Computed values

ordered In0.5Al0.5P (No. 115) by GGA-PBE (remark: without LO-TO splitting) => top zone-centre optical mode 399 cm⁻¹
LiSrHfBiO6 (No. 216) by GGA-PBEsol (remark: without LO-TO splitting) => top zone-centre optical mode 831 cm⁻¹
V2MnCoBi2 (R3m) by GGA-PBE (remark: without LO-TO splitting) => top zone-centre optical mode 285 cm⁻¹
fluorite CdF2 (No. 225), with the lattice vectors of CaF2 by revPBE (remark: without LO-TO splitting) => top zone-centre optical mode 261 cm⁻¹ [measured: unstrained CdF2 (Fm-3m): highest zone-centre phonon 315 cm⁻¹ (300 K, Raman scattering)]
ordered Nb0.5Ta0.5Al5 (No. 149) by PET-OMat-S (machine-learned potential) (remark: without LO-TO splitting) => top zone-centre optical mode 347 cm⁻¹
tetragonal rutile SnO2, +3.6% isotropic strain within the (001) plane by rigid-ion Morse (force field) (remark: without LO-TO splitting) => top zone-centre optical mode 779 cm⁻¹ [measured: unstrained SnO2 (P42/mnm): highest zone-centre phonon 781 cm⁻¹ (Raman)]
CdCl2 (No. 166), +1.5% isotropic strain within the (0001) plane by rev-vdW-DF2 (remark: without LO-TO splitting) => top zone-centre optical mode 220 cm⁻¹
Cd2TeSe (P-4m2), -3% biaxial strain in the (001) plane by GGA-PBE (remark: without LO-TO splitting) => top zone-centre optical mode 159 cm⁻¹
MgSiO3 (No. 161), -0.8% strain applied along the [1-100] axis by MACE-MPA-0 (machine-learned potential) (remark: without LO-TO splitting) => top zone-centre optical mode 827 cm⁻¹ [measured: unstrained MgSiO3 (R-3): highest zone-centre phonon 802 cm⁻¹ (powder, 293 K, Raman spectroscopy)]
Pb2AlTaO6 (No. 123) by GGA-PBEsol (remark: without LO-TO splitting) => top zone-centre optical mode 736 cm⁻¹
hcp Ag (P63/mmc), -1% biaxial strain in the (0001) plane by DFT-LDA (remark: without LO-TO splitting) => top zone-centre optical mode 187 cm⁻¹
Mg2SrSn2S5 (I4/mmm) by SevenNet-0 (machine-learned potential) (remark: without LO-TO splitting) => top zone-centre optical mode 337 cm⁻¹
Na2Te (No. 225), +2.4% strain applied along the [111] axis by GGA-PBE (remark: without LO-TO splitting) => top zone-centre optical mode 149 cm⁻¹
ordered Sn0.2Si0.8C (No. 119) by MACE-MPA-0+D3(BJ) (machine-learned potential) (remark: without LO-TO splitting) => top zone-centre optical mode 839 cm⁻¹
Ga6PAs5 (No. 156) by GFN1-xTB (tight binding) (remark: without LO-TO splitting) => top zone-centre optical mode 316 cm⁻¹
ordered Mg0.5Zn0.5O (No. 115), -1.2% isotropic strain within the (100) plane by rigid-ion Morse (force field) (remark: without LO-TO splitting) => top zone-centre optical mode 614 cm⁻¹
TiSnS4, isolated sheet by MACE-MPA-0 (machine-learned potential) (remark: without LO-TO splitting) => top zone-centre optical mode 299 cm⁻¹
SrSi2 (No. 139) by MACE-MPA-0 (machine-learned potential) (remark: without LO-TO splitting) => top zone-centre optical mode 492 cm⁻¹
rutile TiO2 (P42/mnm) by MACE-MPA-0 (machine-learned potential) (remark: without LO-TO splitting) => top zone-centre optical mode 761 cm⁻¹ [measured: highest zone-centre phonon 826 cm⁻¹ (rutile, single crystal, B2g mode)]
rock-salt ZrC by GGA-PBE (remark: without LO-TO splitting) => top zone-centre optical mode 416 cm⁻¹ [measured: zone-centre TO phonon 13 THz (zone-centre optical mode, TO and LO not distinguished)]
Co2Ni2Al3 (R-3m) by MEAM (force field) (remark: without LO-TO splitting) => top zone-centre optical mode 379 cm⁻¹
LuBiGa2O6 (No. 123) by GGA-PBEsol (remark: without LO-TO splitting) => top zone-centre optical mode 772 cm⁻¹
Ba2SnTiO6 (P4/mmm) by GGA-PBEsol (remark: without LO-TO splitting) => top zone-centre optical mode 687 cm⁻¹
h-ScN (P63/mmc) by PET-OMat-S (machine-learned potential) (remark: without LO-TO splitting) => top zone-centre optical mode 492 cm⁻¹ [measured: ScN (Fm-3m): highest zone-centre phonon 340.7 cm⁻¹ (film, spectroscopic ellipsometry)]